DFT results

Formula  Symmetry  System  Theory  Remark  Result  lab value
tetragonal CaNiZnAl$_2$  I4mm  on the lattice of SrNiZnAl2  HISS  -  lowest optical phonon frequency at Γ (imaginary shown as negative) 110.2 1/cm  -
monoclinic In$_2$GaAsBi$_2$  Cm  on the lattice of In2GaAsSb2  HSE  -  theoretical E$_g$ 0.0 eV  -
cubic TaAgCu$_4$  F$\bar{4}$3m  -  HSE  -  incompressibility 159 GPa  -
cubic ordered Hg$_{0.75}$Cd$_{0.25}$S  P$\bar{4}$3m  -  PET-OMAD-S (machine-learned potential)  -  cell volume per atom 25 A^3/atom  -
orthorhombic LiTiNO  Pmmn  -  SCAN  doubtful: it includes the strain energy of another functional's geometry  ΔH$_f$ -2.3 eV/atom  -
monoclinic PtMnTe$_4$  P2/m  -  rVV10  not the ground state  cell volume per atom 27 A^3/atom  -
rhombohedral Pt$_2$Ge$_3$S$_2$Se$_3$  R3m  at 0.5 GPa  mTASK  -  N(E) within ~0.2 eV of E$_F$ 0.340 states/eV per atom  -
monoclinic Hf$_3$TaS$_6$Te$_2$  C2/m  -  HSE06+D3(BJ)  -  theoretical E$_g$ 0.0 eV  -
CrAlH6  R-3  -  HSE  -  net magnetic moment μ 0.4 μ_B/atom  -
tetragonal NaCuHgSnSe$_4$  I$\bar{4}$  +1.2% biaxial strain in the (110) plane  r²SCAN  -  lowest optical phonon frequency at Γ (imaginary shown as negative) 32.16 1/cm  -
rhombohedral In$_3$Ga$_2$P$_3$Bi$_2$  R3m  -  HSE  -  theoretical E$_g$ 0.0 eV  -
orthorhombic ordered CsYMg$_{0.5}$Zn$_{0.5}$Se$_3$  Amm2  -  PET-OMAD-S (machine-learned potential)  -  incompressibility 25 GPa  -
3R-MoS2  R3m  at 4 GPa  r2SCAN+D3(BJ)  -  cell volume per atom 17 A^3/atom  MoS2 (R3m) at ambient pressure: volume 17.73 Å³/atom (diffraction)
tetragonal SrMg$_2$As$_2$  I4/mmm  -  sX-LDA  -  theoretical E$_g$ 0.8 eV  -
cubic CuAlGe  F$\bar{4}$3m  -  LDA  -  N(E) within ~0.2 eV of E$_F$ 0.207 states/eV per atom; average v$_F$ 7.678 10⁵ m/s; Hill-averaged shear modulus G$_H$ 10.20 GPa; modulus of elasticity (Hill average) 29.59 GPa; elastic stiffness c11 105.5 GPa; elastic stiffness c12 94.83 GPa  -
tetragonal LaTiBN  P4/nmm  -  MACE-MPA-0 (machine-learned potential)  -  lowest optical phonon frequency at Γ (imaginary shown as negative) 97.32 1/cm  -
tetragonal Cs$_2$BaH$_4$  I4/mmm  -  PET-MAD-S 1.6+D3(BJ) (machine-learned potential)  -  lowest optical phonon frequency at Γ (imaginary shown as negative) -176.4 1/cm  -
rhombohedral Na$_2$ScO$_6$Cl  R$\bar{3}$  -  DD-r2SCANH  -  theoretical min. direct gap 4.265 eV  -
hexagonal Ti$_4$Ga$_3$  P6/mmm  -  PET-MAD-S 1.6 (machine-learned potential)  -  Hill-averaged shear modulus G$_H$ 86.66 GPa; modulus of elasticity (Hill average) 205.2 GPa; elastic stiffness c11 205.8 GPa; elastic stiffness c12 35.64 GPa; elastic stiffness c13 69.03 GPa; elastic stiffness c33 222.0 GPa  -
hexagonal HfNbCSb  P6$_3$mc  -  PET-OMat-S (machine-learned potential)  -  Hill-averaged shear modulus G$_H$ 73.74 GPa; modulus of elasticity (Hill average) 190.7 GPa; elastic stiffness c11 234.0 GPa; elastic stiffness c12 96.54 GPa; elastic stiffness c13 126.2 GPa; elastic stiffness c33 218.7 GPa  -
tetragonal Cs$_4$RbCuO$_2$Te  P4/mmm  +3.38% shear strain between [110] and [001]  GGA-PBEsol  -  theoretical E$_g$ 0.7 eV  -
hexagonal PtZn$_3$  P$\bar{6}$m2  -  r²SCAN  -  ρ$_{calc}$ 11.21 g/cm3; average nearest-neighbour interatomic distance 2.649 angstrom; a-axis lattice constant 2.824 angstrom; lattice constant c 8.386 angstrom; mean distance between the zinc site and the 12 closest atoms 2.743 angstrom  -
In2Ga5P3As4  R3m  -  PET-OMAD-S (machine-learned potential)  -  Hill-averaged shear modulus G$_H$ 33.84 GPa; modulus of elasticity (Hill average) 86.60 GPa; elastic stiffness c11 116.5 GPa; elastic stiffness c12 42.79 GPa; elastic stiffness c13 35.03 GPa; elastic stiffness c33 130.1 GPa  -
trigonal ordered In$_{0.25}$Al$_{0.75}$Sb$_{0.25}$As$_{0.75}$  P3m1  +1.5% biaxial strain in the (10-10) plane  N12  -  cell volume per atom 26 A^3/atom  -